DFT results

According to HSE06, ordered Sr2Ag2As0.5P0.5Bi (P3m1) (2 + 2 superlattice) has a calculated band gap of 0.00 eV.
At the HSE06 level, AgAl2S3Br (Cm) shows a ΔE_f of -1.03 eV per atom.
At the PBEsol level, ordered ScHf0.5Ti0.5RuCo (P4mm) (1 + 1 superlattice) shows a ΔE_f of -0.53 eV per atom.
At the r²SCAN level, SnGeSi6 (I-4) (1 + 1 superlattice) shows an atomic volume of 22.0 Å³/atom.
According to MS2, TiGeO4 (I41/amd) has an average electron effective mass of 3.12 m₀.
At the PBEsol level, LaCmCl6 (P-6) shows a magnetic moment of 0.88 μ_B/atom.
According to r²SCAN, ordered Zr0.5Ti0.5Ir3 (Fm-3m) (1 + 1 superlattice) has a density of 17.94 g/cm3, an average nearest-neighbour interatomic distance of 2.765 Å, an a of 7.821 Å, a mean bond length at the Ti site for 12-fold coordination of 2.765 Å and a mean bond length at the Zr site for 12-fold coordination of 2.765 Å.
At the r²SCAN level, Pu2Ir3Rh3B4 (P6/mmm) (2 + 2 superlattice) (remark: doubtful: differences from other cells or methods may come from unequal k-meshes, smearings or other settings) shows a magnetic moment of 0.88 μ_B/atom.
At the PBEsol level, VCrGaC (P-3m1) shows a ΔE_f of -0.40 eV per atom.
According to PET-OMat-S (machine-learned potential), ordered Li0.5Na0.5Ta0.5Nb0.5Se3 (Amm2) (2 + 2 superlattice) has a ΔE_f of -0.70 eV per atom.
At the PBEsol level, K2AlRhSeS3 (Cm) (1 + 1 superlattice) shows an atomic volume of 20.6 Å³/atom.
According to PBEsol+D3(BJ), rock salt ZnO has a longitudinal wave velocity of the polycrystalline aggregate of 6.521 km s⁻¹, a polycrystalline transverse sound velocity of 3.291 km s⁻¹ and a θ_D from elastic constants of 518.4 K. When ZnO (P63mc) is measured, the transverse speed of sound is 2.86 km/s (298 K) and the Debye temperature is 414 K (calorimetric, T→0 limit from published cryogenic heat capacities). When ZnO (hexagonal, point group 6mm, P63mc) is measured, the longitudinal speed of sound is 6400 m/s (single crystal, extensional mode).
According to r²SCAN, HgAsP (Pbcm) (2 + 2 superlattice) (remark: doubtful: it includes the strain energy of another functional's geometry) has a ΔE_f of 0.06 eV per atom.
According to r²SCAN, ordered CuCNSe0.5S0.5 (Pm) (1 + 1 superlattice) has a calculated band gap of 2.29 eV.
At the PET-OMat-S (machine-learned potential) level, ZrTiTaVN2 (Pma2) (2 + 2 superlattice) shows a Hill shear modulus of 99.84 GPa, a polycrystalline Young's modulus (Hill) of 257.4 GPa, a Poisson's ratio (Hill) of 0.289, a longitudinal wave velocity of the polycrystalline aggregate of 6.279 km s⁻¹, a polycrystalline transverse sound velocity of 3.421 km s⁻¹ and a θ_D from elastic constants of 483.8 K.
At the BEEF-vdW level, LaScAg2Cd2P4 (P3m1) (2 + 2 superlattice) shows a calculated band gap of 0.70 eV.
At the PET-OMat-S (machine-learned potential) level, Mg3Cd3SeSTe4 (Cm) (1 + 1 superlattice) shows a K_0 of 39 GPa.
According to SCAN+rVV10, ordered Ba0.5Sr0.5O4 (P2/m) (2 + 2 superlattice) (remark: doubtful: the cells may differ in a second way, such as a distortion that only some of them made, so their differences needn't come from the stated change) has an electronic DOS in a window of about ±0.4 eV centered on the Fermi energy of 0.786 states/eV per atom.
According to PBEsol, BaSrCuO3 (Pmmm) (1 + 1 superlattice) has an electronic DOS in a window of about ±0.4 eV centered on the Fermi energy of 0.125 states/eV per atom and a spin polarization P close to the Fermi level of 7.25 %.
At the r²SCAN level, BiNbO4 (P2/c) shows a density of 7.653 g/cm3, an average nearest-neighbour interatomic distance of 1.996 Å, an a of 5.261 Å, a length of lattice vector b of 5.637 Å, a unit-cell parameter c of 5.384 Å and a conventional unit-cell parameter β of 96.08 °. As measured, BiNbO4 (phase not stated) has a density of 7.297 g/cm³ (from XRD lattice parameters).
According to LDA, Mg4ZnSiAl4 (Pmma) (2 + 2 superlattice) (remark: doubtful: it includes the strain energy of another functional's geometry) has a ΔE_f of 0.10 eV per atom.
According to AM05, BaSrO4 (C2/m) (1 + 1 superlattice) (remark: doubtful) has a hole conductivity effective mass (directional harmonic mean) of 3.214 m₀.
According to LDA, Ti2Si (I4/mcm) has a calculated band gap of 0.00 eV.
At the HSE06 level, ordered Mg0.5Cd0.5Te0.5Se0.5 (P4mm) (2 + 2 superlattice) shows an electronic DOS in a window of about ±0.4 eV centered on the Fermi energy of 0.073 states/eV per atom.